Calculations on Nb6CuAsP in P-6, hexagonal with hybrid DFT (HSE06) yield a volume of 16.3 Å³/atom.
With DFT (r2SCAN), we obtain for Gd2Pd6In in P-3m1, trigonal a volume of 19.0 Å³/atom.
Calculations on CaYPt2 in P4/mmm, tetragonal with PET-OMat-S (machine-learned potential) yield a volume of 21.6 Å³/atom.
With DFT (r2SCAN), we obtain for Fr3RbCu3Ag in Fmmm, orthorhombic a volume of 41.1 Å³/atom.
With SevenNet-l3i5 (machine-learned potential), we obtain for PdCu2Au4 in P4/mmm a volume of 17.2 Å³/atom.
Calculations on InGaSb2 in Pmn2_1, orthorhombic with DFT (r2SCAN) yield a volume of 31.9 Å³/atom.
Calculations on ZnAlAsSe in R3m, rhombohedral with hybrid DFT (HSE06) yield a volume of 22.9 Å³/atom.
With DFT (PBEsol), we obtain for Au4GeBi2 in P21/m a volume of 22.0 Å³/atom.
Calculations on Cr2Ti4TaNbN8 in C2/m, monoclinic with SevenNet-0 (machine-learned potential) yield a volume of 9.8 Å³/atom.
With rev-vdW-DF2, we obtain for As4S3Te3 in Cm a volume of 24.6 Å³/atom.
Calculations on MgNiO3 in Pnma with r²SCAN+rVV10 yield a volume of 8.7 Å³/atom.
Calculations on Ge2Bi3SbSe8 in Pm with r²SCAN+rVV10 yield a volume of 27.0 Å³/atom.
With DFT (r2SCAN), we obtain for Sn5SiN8 in R-3m, rhombohedral a volume of 12.3 Å³/atom.
With hybrid DFT (HSE06), we obtain for FeNb2O6 in C2/m a volume of 12.4 Å³/atom. When FeNb2O6 (Pbcn) is measured, the volume is 11.43 Å³/atom (diffraction).
Calculations on TiV2MoSi2 in Pm with PET-OMAD-S (machine-learned potential) yield a volume of 13.7 Å³/atom.
Calculations on Sr3Pd2Ge4 in C2/m, monoclinic with DFT (PBEsol) yield a volume of 24.0 Å³/atom.